{"formula": "GaCo2Sr2Ge", "sg": "P4mm", "xc": "r²SCAN-L", "remark": "doubtful: it relaxed to a cell whose proportions differ from the given one's by over 8%", "atomic volume [Å^3/atom]": 23.8}
{"formula": "YKSeS", "sg": "C2/m", "xc": "HSE06", "calculated band-gap energy [eV]": 3.03}
{"formula": "PtNiNb", "sg": "C2/c", "case": "+1.5% biaxial strain in the (001) plane", "xc": "r2SCAN", "length of lattice vector a [Å]": 4.788, "b lattice parameter [Å]": 8.308, "unit-cell edge length c [Å]": 4.727, "density [g/cm^3]": 13.06, "average nearest-neighbor distance [Å]": 2.709, "shortest Pt nearest-neighbour distance [Å]": 2.719}
{"formula": "GaVO3", "sg": "R-3", "case": "on the lattice of VAlO3", "xc": "HSE06", "remark": "doubtful", "calculated band-gap energy [eV]": 2.33}
{"formula": "AlNiCoNb", "sg": "F-43m", "xc": "PBEsol+DMFT", "maximum long-time d-shell magnetic moment in the paramagnetic phase [μ_B]": 0.485, "largest instantaneous d-shell magnetic moment [μ_B]": 1.721, "mass enhancement m*/m": 1.577}
{"formula": "Al3CuAg2", "sg": "Cmmm", "case": "on the lattice of Ru2CuAl3", "xc": "PBEsol", "calculated band-gap energy [eV]": 0.00}
{"formula": "Nb3NaO8", "sg": "C2/c", "xc": "MACE-MPA-0+D3(BJ) (machine-learned potential)", "atomic volume [Å^3/atom]": 12.5, "measured": "Nb3NaO8 (Pmmn): volume = 14.05 Å³/atom (diffraction)"}
{"formula": "NbHfP", "sg": "P-62m", "xc": "r2SCAN", "E_f [eV atom⁻¹]": -1.00}